Calculated properties

According to rev-vdW-DF2, cleavage of fluorine from surface-bound RuF4, with RuF3 and F both staying adsorbed, on RuAl(100) terminated by aluminum (remark: this method puts whole depositions too far uphill) has a reaction energy (each species adsorbed separately) of 0.14 eV.
At the rev-vdW-DF2 level, CH2C adsorbed on the Ru(0001) surface shows a net Bader charge on the adsorbate of -0.52 e, a work function change on adsorption (one adsorbate per 1.02 nm²) of -0.21 eV and a highest harmonic wavenumber of the adsorbate of 3069 cm-1.
According to r²SCAN+rVV10, gold atom replacing sulfur in a free-standing 2H-WS2 monolayer (remark: not checked against measurements) has a formation energy when neutral (from fcc Au and α-S) of 3.95 eV.
According to LAK on r²SCAN geometries, a Ga atom (neighbours O at 1.81, 1.85, 1.88 and 1.88 Å; nearest metal Ga at 3.01 Å; 4.17 Å from the defect) at an O vacancy (charge +1; the missing O was bonded to 2 Ga and 1 Zn; nearest metals Ga at 1.5 Å, Zn at 2.3 Å, Ga at 2.4 Å, Ga at 3.0 Å and Ga at 3.1 Å) in a-GaZnO (Ga:Zn = 2:1) (remark: a learned potential made the glass; this form is never the stable one in HSE06) has a net s spin on the atom (in its PAW sphere) of 0.002 electrons, a net p spin on the atom (in its PAW sphere) of 0.003 electrons and a net d spin on the atom (in its PAW sphere) of 0.001 electrons.
According to rev-vdW-DF2, B in place of one Ir atom 0.7 Å below the stepped Ir(211) surface (B relaxes off the site) (remark: this method missed its lab check on pure metals) has a substitution energy (B taken from gaseous BH3 minus 3/2 H2, Ir returned to solid Ir) of -0.39 eV and a segregation energy (from the like site 4.6 Å deep, negative if this site is favored) of -1.03 eV.
According to transition-state theory on r²SCAN+rVV10, the reaction Ru(chd)(CO)3 → Ru(chd)(CO)2* + CO (Ru(chd)(CO)3 = tricarbonyl(1,3-cyclohexadiene)ruthenium) on H/Si(100)-(2×1) at one H per dimer atom (1.18 nm² supercell, gas pressure 10 Pa) (remark: this method missed its lab check on sticking probabilities) has a log10 of the net rate per site in s⁻¹, ignoring competing reactions (150 °C) of -13.3, a log10 of the net rate per site in s⁻¹, ignoring competing reactions (250 °C) of -10.8, a log10 of the net rate per site in s⁻¹, ignoring competing reactions (350 °C) of -9.1 and a log10 of the net rate per site in s⁻¹, ignoring competing reactions (450 °C) of -7.8.
At the r²SCAN-D4//ωB97X-D3(BJ) level, the gas-phase ion-pair dissociation e⁻ + CH3CHF → C2H3F⁺ + H⁻ + e⁻ (parent molecule: 1-fluoroethyl radical) (remark: not checked against measurements) shows a thermochemical threshold energy at 0 K of 11.05 eV.
At the optB88-vdW//rev-vdW-DF2 level, cleavage of hydrogen from surface-bound N(CH3)3, with CH3N(CH2)CH3 and H both staying adsorbed, on Al3Ti(110) terminated by aluminum (remark: the same calculation in rev-vdW-DF2 missed its lab check) shows an activation barrier from the adsorbed reactant of 1.63 eV and an energy of the transition state relative to the gas-phase reactant of 0.53 eV.
At the ωB97M-V without VV10//ωB97X-D3(BJ) level, gaseous Zr(OiPr)3 (name: triisopropoxozirconium) shows a dipole moment of 0.18 D.
According to r²SCAN, a Ga atom (neighbours O at 1.88, 1.88, 1.89, 1.98 and 2.07 Å; nearest metal In at 3.03 Å) in amorphous phase of In-Ga-Zn-O with 4:1:1 cation stoichiometry (undefected host, quenched structure no. 1) (remark: not checked against measurements; a learned potential made the glass) has an initial-state Ga 1s binding-energy shift (relative to its element's mean in the defect-free film) of -0.21 eV.
According to LAK with a full core hole on r²SCAN geometries, an O atom (of a hydroxyl; neighbours Ga at 1.89 Å (which has 4 O), Ga at 1.99 Å (5 O); H at 0.985 Å; 0.98 Å from the defect) at interstitial H (charge +1; as a hydroxyl; nearest metals Ga at 2.4 Å, Ga at 2.5 Å, Ga at 2.8 Å, Ga at 3.3 Å and Ga at 3.3 Å) in amorphous Ga2O3 (broadened by 1 eV, energy scale aligned to the experimental peak of ZnO) (remark: not checked against measurements; a learned potential made the glass; includes a lasting rearrangement of the glass) has a peak cross-section of the O K-edge absorption (1st of 2 peaks) of 1.53 Mb and a peak cross-section of the O K-edge absorption (2nd of 2 peaks) of 1.25 Mb.
At the B2GP-PLYP-D3(BJ)//ωB97X-D3(BJ) level, the gas-phase dissociation SnF4(PMe3) → SnF4 + PMe3 (remark: not checked against measurements) shows a bond dissociation energy at 0 K of 1.49 eV.
At the r²SCAN level, AlVNi2 (Fm-3m, #225) (remark: the lattice has imaginary phonons at 295 K in one or more functionals) shows a lattice constant a of 5.748 Å. Measurements on AlVNi2 (Fm-3m) find a = 5.8 Å.
At the r²SCAN level, interstitial O at the coincidence interface of Al3Sc(111) with N-terminated WC-type TaN(0001) (one solute atom per 0.87 nm², matched at 1:4 surface cells, rotated by 0°, TaN strained by -1.6% and -1.6%) (remark: this method missed its lab check; an idealized interface, with no sites tried inside the TaN; the fracture surfaces are metastable; the conductor would break within itself first) shows a Rice-Wang change in the work of separation per solute atom (negative if embrittling) (solute on the Al3Sc fracture surface) of -0.50 eV and a change in the work of separation per area (solute on the Al3Sc fracture surface) of -0.09 J/m².
At the r²SCAN+rVV10 level, wurtzite GaN alloyed with Mg and Mo at 12.5% and 4.17% of the cation sites, respectively (fully relaxed, single Ga40Mg6Mo2N48 SQS) (remark: not checked against measurements) shows an electromechanical coupling kt² of 2.6 %.
According to scalar-relativistic CCSD(T), an isolated pair of neutral Ar and Fe atoms (lowest electronic state found, relative to the separate atoms) (remark: not checked against measurements) has an interaction energy (2 Å apart) of 1.883 eV, an interaction energy (2.4 Å apart) of 0.762 eV, an interaction energy (2.6 Å apart) of 0.511 eV, an interaction energy (2.8 Å apart) of 0.325 eV and an interaction energy (3 Å apart) of 0.202 eV.